PET-OMAD-S (machine-learned potential) run on scheelite-type lead(II) tungstate (space group #88) finished: volume per atom = 14.8 A^3/atom; vs experimental value: volume 14.89 Å³/atom (diffraction)
DFT-PBEsol run on trigonal AgCuIn2 (space group #164) finished: lowest optical-branch frequency at the BZ center (negative for an imaginary mode) = 102.4 cm⁻¹, 300 K lattice-scattering resistivity in the basal plane = 7.450 μΩ·cm, phonon-limited resistivity along the c axis at 300 K = 10.88 μΩ·cm, electron-phonon coupling parameter = 0.534, electronic mean free path at T = 300 K = 10.44 nm
rigid-ion Morse (force field) run on cubic dicopper oxide (Cu2O) (space group #224), P = 10 GPa finished: volume per atom = 12.1 A^3/atom; vs experimental value: Cu2O (Pn-3m) at ambient pressure: volume 12.97 Å³/atom (diffraction)
PET-OMAD-S (machine-learned potential) run on Ti2NbAl5 (space group P4/mmm) finished: lowest optical-branch frequency at the BZ center (negative for an imaginary mode) = 149.9 cm⁻¹
DFT-r2SCAN run on TaRuGe (space group P4/nmm) finished: ρλ figure of merit for basal-plane transport = 11.44 10⁻¹⁶ Ω m², c-axis resistivity–mean free path product = 12.61 10⁻¹⁶ Ω m², Poisson's ratio ν_H in the Hill approximation = 0.335, polycrystalline longitudinal sound velocity = 4.809 km s⁻¹, speed of sound (shear waves, polycrystal) = 2.395 km s⁻¹, elastic-constant Debye temperature T_D = 318.1 K
MACE-MPA-0 (machine-learned potential) run on rock salt scandium monophosphide (space group #225), P = 8 GPa finished: volume per atom = 17.5 A^3/atom; vs experimental value: ScP (Fm-3m) at ambient pressure: volume 18.74 Å³/atom (diffraction)
DFT-PBE run on rhombohedral MgCdSe2 (space group #166), with the lattice vectors of MgZnSe2 finished: m_e* = 0.24 m_0
DFT-r2SCAN run on orthorhombic NbIr (space group #51), with the lattice vectors of WIr finished: DOS within ~0.2 eV of E_F = 0.838 states/eV per atom, Drude ħω_p (rms average over x, y and z) = 6.882 eV, direction-averaged ρλ = 6.655 10⁻¹⁶ Ω m²
RPBE run on trigonal InAlP2 (space group #156) finished: m_e* = 0.41 m_0
LDA (VWN) run on hexagonal diamond Si (space group P63/mmc), +1.6% uniaxial strain along [11-20] (remark: doubtful: the gap is so narrow that the bands may be crossed or inverted) finished: computed band gap = 0.07 eV; vs experimental value: unstrained Si (4-layer polytype, P63/mmc): band gap 1.2 eV (optical transmission)
DFT-PBE run on hexagonal SiSn (space group #187) finished: volume per atom = 27.8 A^3/atom
DFT-PBEsol run on δ′-LiAl3 (space group Pm-3m) finished: single-crystal elastic constant C44 = 41.92 GPa, Drude ħω_p (rms average over x, y and z) = 8.688 eV, direction-averaged ρλ = 8.039 10⁻¹⁶ Ω m², Poisson's ratio ν_H in the Hill approximation = 0.234, polycrystalline longitudinal sound velocity = 7.396 km s⁻¹, speed of sound (shear waves, polycrystal) = 4.357 km s⁻¹
DFT-PBEsol run on ZnInGaSe4 (space group I-4) finished: reciprocal of the direction-averaged inverse hole effective mass = 0.240 m_0, shear modulus (VRH average) = 21.76 GPa, aggregate Young's modulus Y (VRH) = 55.09 GPa, single-crystal elastic constant C11 = 58.44 GPa, single-crystal elastic constant C12 = 35.86 GPa, single-crystal elastic constant C13 = 27.44 GPa
r2SCAN+D3(BJ) run on rhombohedral AlBNP (space group #160), +1.5% [1-100]/[0001] shear strain finished: computed band gap = 0.98 eV
DFT-PBEsol run on cubic calcium dichloride (CaCl2) (space group #225) finished: volume per atom = 24.2 A^3/atom; vs experimental value: CaCl2 (Pnnm): volume 28.09 Å³/atom (diffraction)
DFT-PBE run on cubic Ir2B (space group #225) finished: volume per atom = 12.6 A^3/atom
DFT-PBEsol run on cubic boron nitride (BN) (space group #216), +3% [110] uniaxial strain finished: energy difference ΔE with respect to the unstrained lattice = 13.78 meV/atom, uniaxial tensile stress (negative in compression) = 24.58 GPa
DFT-r2SCAN run on hexagonal ZrC2 (space group #191) finished: c-axis resistivity–mean free path product = 9.726 10⁻¹⁶ Ω m²
PET-OMat-S (machine-learned potential) run on cubic AuGa2 (space group #225) finished: volume per atom = 19.8 A^3/atom; vs experimental value: volume 18.57 Å³/atom (diffraction)
DFT-PBEsol run on AlB2-type titanium diboride (space group #191), under biaxial strain of -1% in the (0001) plane finished: DOS within ~0.2 eV of E_F = 0.128 states/eV per atom, Drude ħω_p (rms average over x, y and z) = 3.775 eV, in-plane Drude plasma frequency = 3.874 eV, ω_p ∥ c = 3.568 eV, direction-averaged ρλ = 22.35 10⁻¹⁶ Ω m², ρλ figure of merit for basal-plane transport = 20.55 10⁻¹⁶ Ω m²
DFT-PBEsol run on Mg3ZnO4 (space group Pm-3m), -3% biaxial strain in the (001) plane, other dimensions held finished: ⟨d_NN⟩ = 2.051 angstrom, smallest first-neighbour distance of oxygen = 2.051 angstrom, largest O–ligand distance in the first coordination shell = 2.115 angstrom
PET-OMat-S (machine-learned potential) run on tetragonal YTiSn (space group #129) finished: lowest optical-branch frequency at the BZ center (negative for an imaginary mode) = 78.47 cm⁻¹
DFT-PBE run on B2 CuY finished: volume per atom = 21.2 A^3/atom
DFT-r2SCAN run on CuAu-ordered GaAlAs2 (space group #115), -0.8% [001] uniaxial strain finished: m_e* = 0.16 m_0
WC run on tetragonal Ag2AlInTe4 (space group #82) (remark: doubtful: it includes the strain energy of another functional's geometry) finished: excess enthalpy over a mechanical mixture of I-42d AgInTe2 and I-42d AgAlTe2 = 0.677 meV/atom
GW (G0W0@PBE) run on Ga2AlN3 (space group I-4m2) finished: computed band gap = 3.72 eV; vs experimental value: Ga2AlN3 (alloy, P63mc): band gap 4.09 eV (film, photoluminescence peak)
DFT-PBEsol run on inverse perovskite barium lithium fluoride, P = 6 GPa finished: unit cell dimension a = 3.870 angstrom, volumetric mass density = 5.764 g/cm3, ⟨d_NN⟩ = 2.096 angstrom, smallest first-neighbour distance of fluorine = 1.935 angstrom, largest F–ligand distance in the first coordination shell = 1.935 angstrom, ΔV/V = -6.268 %; vs experimental value: LiBaF3 (Pm-3m) at ambient pressure: density 5.2 g/cm³; LiBaF3 (inverse cubic perovskite, Pm-3m) at ambient pressure: a = 3.996 Å (X-ray powder diffraction)
DFT-PBEsol run on trigonal B2NP (space group #156) finished: shear modulus (VRH average) = 192.8 GPa, aggregate Young's modulus Y (VRH) = 449.4 GPa, single-crystal elastic constant C11 = 469.0 GPa, single-crystal elastic constant C12 = 92.85 GPa, single-crystal elastic constant C13 = 61.10 GPa, single-crystal elastic constant C33 = 665.0 GPa
DFT-r2SCAN run on hcp elemental cadmium finished: lowest optical-branch frequency at the BZ center (negative for an imaginary mode) = 34.97 cm⁻¹, 300 K lattice-scattering resistivity in the basal plane = 12.21 μΩ·cm, phonon-limited resistivity along the c axis at 300 K = 20.38 μΩ·cm, electron-phonon coupling parameter = 0.852, electronic mean free path at T = 300 K = 9.338 nm; vs experimental value: resistivity 6.8 μΩ cm (hexagonal, single crystal, in the basal plane, 293 K), resistivity 7.79 μΩ cm (hexagonal, single crystal, along c, 273 K), electron–phonon coupling constant 0.42 (empirical value)
DFT-PBEsol run on YNi2B2C (space group I4/mmm) finished: unit cell dimension a = 3.503 angstrom, lattice parameter c = 10.32 angstrom, volumetric mass density = 6.292 g/cm3, ⟨d_NN⟩ = 1.846 angstrom; vs experimental value: a = 3.529, c = 10.538 Å (300 K)
CHGNet 0.3.0 (machine-learned potential) run on B2 AuZn (space group Pm-3m) finished: volume per atom = 16.3 A^3/atom; vs experimental value: volume 16.23 Å³/atom (diffraction)
DFT-PBEsol run on trigonal RuIrAgCu (space group #156) finished: elastic-constant Debye temperature T_D = 351.9 K